Calculated properties

AlInCu₂S₄ (I4̄2m) by DFT (PBEsol) (remark: without LO-TO splitting) -> top zone-centre optical mode 448 cm^-1
InS (Pnnm), +0.5% biaxial strain in the (100) plane by optB88-vdW -> computed smallest valence-to-conduction band gap at the same k-point 1.342 eV [expt.: unstrained InS (orthorhombic, Pnnm): smallest direct gap 2.58 eV (single crystal, 10 K, optical absorption)]
SnZr₂ (Cmmm) by DFT (r2SCAN) -> theoretical density 7.480 g cm⁻³, average nearest-neighbor distance ⟨d_NN⟩ 3.037 angstrom, lattice parameter a 4.523 angstrom, unit cell dimension b 14.55 angstrom, lattice parameter c 4.063 angstrom, mean distance between the zirconium site and the 12 closest atoms 3.172 angstrom
YPd (Cmcm), +1.2% uniaxial strain along [010] by HSE03 -> electronic density of states near the Fermi level (within about 0.2 eV) 0.598 states/eV per atom, average v_F 5.150 10⁵ m/s, strain energy per atom 0.767 meV atom⁻¹, σ_uniaxial (tensile > 0) 0.911 GPa
Ga₄InAlP₂As₄ (C222) by PBEsol+D3 -> effective mass of electrons 0.07 mₑ
PtRu (P4/mmm), +4.5% shear strain between [100] and [001] by DFT (r2SCAN) -> frequency of the lowest Γ-point optical mode (negative values denote imaginary frequencies) 141.0 cm^-1
GaRbTe₂ (I4/mcm) by CAM-B3LYP -> cell volume per atom 36.2 Å³ per atom
Al₂CuLiTe₄ (I4̄) by DFT (r2SCAN) (remark: doubtful) -> effective mass of electrons 0.20 mₑ
Nb₄Se₃S (P6̄m2) by revTPSS (remark: doubtful: the average over energy may be far from the value at the Fermi level itself, and can even change the other way) -> electronic density of states near the Fermi level (within about 0.2 eV) 0.535 states/eV per atom
SnInPd (Ima2) by DFT (r2SCAN) -> frequency of the lowest Γ-point optical mode (negative values denote imaginary frequencies) 73.70 cm^-1
LiRbTeO₄ (I4̄) by EV93 -> mean clamped-ion dielectric constant 2.500, long-wavelength refractive index n_∞ averaged over polarisation directions 1.581, birefringence n_∥ − n_⊥ relative to the optic axis 0.018
ZnSiF₆ (R3̄) by r2SCAN+D4+SOC -> formation energy -3.14 eV per atom
Bi₄SSe₃Te₂ (R3m) by PBEsol+D3(BJ) -> hole effective mass (harmonic mean over directions) 0.549 mₑ
HfTiSi2 (Amm2) by hybrid DFT (HSE06) -> computed VBM–CBM gap 0.00 eV
Al₃InGd (I4mm) by HSE03 (remark: not the ground state) -> frequency of the lowest Γ-point optical mode (negative values denote imaginary frequencies) 54.65 cm^-1
TaLuN₂ (P6₃/mmc) by DFT (LDA) -> formation energy -1.93 eV per atom
CuPdSi₂ (P4/mmm) by DFT (r2SCAN) -> formation energy 0.05 eV per atom
Ba₄N₂FI (R3̄m) by hybrid DFT (HSE06) -> cell volume per atom 27.2 Å³ per atom
GaPdV (P6̄2m) by DFT (LDA) -> magnetic moment per atom 0.08 μB/atom
NbC (Cmcm), on the lattice of NbB by r2SCAN+SOC -> computed VBM–CBM gap 0.00 eV [expt.: unstrained NbC (Fm-3m): band gap 0 eV (a metal, no gap)]
Cu₃AgPt₂ (P4/mmm) by HISS -> cell volume per atom 13.9 Å³ per atom
CuMo (P4/mmm), on the lattice of MoIr by DFT (LDA) -> electronic density of states near the Fermi level (within about 0.2 eV) 0.877 states/eV per atom, average v_F 4.687 10⁵ m/s
WSi₂C₃ (Imm2), +1.5% uniaxial strain along [001], other dimensions held by DFT (r2SCAN) (remark: without LO-TO splitting) -> top zone-centre optical mode 761 cm^-1
Cu₂AuPt₂ (C2/m) by DFT (PBEsol) -> shear sound speed (polycrystalline) 1.708 km/s, Debye temperature (elastic) 238.0 K
In₇P₄As₂Sb (R3m) by DFT (PBEsol) -> cell volume per atom 27.4 Å³ per atom
wurtzite ZnO (P63mc), +4.5% shear strain between [0001] and [1-100] by DFT (r2SCAN) -> computed smallest valence-to-conduction band gap at the same k-point 1.199 eV [expt.: unstrained ZnO (P63mc): band gap 3.44 eV (0 K, direct)]
AuSrSi (I4̄m2) by DFT (LDA) -> computed VBM–CBM gap 0.00 eV
Ga₃InN₄ (Amm2), +2% biaxial strain in the (001) plane, other dimensions held by GLLB-SC -> computed smallest valence-to-conduction band gap at the same k-point 1.453 eV [expt.: In0.25Ga0.75N (alloy, wurtzite, P63mc): band gap 2.71 eV (film, spectroscopic ellipsometry)]
Zn₂TaSb (I4̄m2) by rSCAN -> cell volume per atom 16.9 Å³ per atom
AlCu₂Ta (P4/mmm) by SG4 -> electronic density of states near the Fermi level (within about 0.2 eV) 0.696 states/eV per atom, average v_F 3.534 10⁵ m/s
Pt₂Co₃Fe (P2/m) by DFT (PBEsol) -> magnetic moment per atom 1.41 μB/atom
Nb₂WCN₂ (Amm2) by rMS-RPBEl (remark: doubtful: it includes the strain energy of another functional's geometry) -> formation energy -0.64 eV per atom